Calculated properties

With PBEsol, we obtain for La2ZrTiO7 [Cmc21] (-2% uniaxial strain along [100]) a maximum first-shell bond length around titanium of 2.470 Å and a mean strain normal to the load axis of 0.787 %.
With LDA, we obtain for GaBAsSb [Pmm2, No. 25] a lowest optical phonon frequency at Γ (imaginary shown as negative) of 74.07 1/cm.
Calculations on PdBi2 [P31m] with MACE-MPA-0 (machine-learned potential) yield a cell volume per atom of 26.4 Å³/atom. As measured, PdBi2 (I4/mmm) has a volume of 24.46 Å³/atom (diffraction).
Calculations on LaYRu4Sb4 [C2/m] with PBE yield a near-Fermi-level density of states (DOS, window half-width ≈ 0.2 eV) of 0.489 states/eV per atom.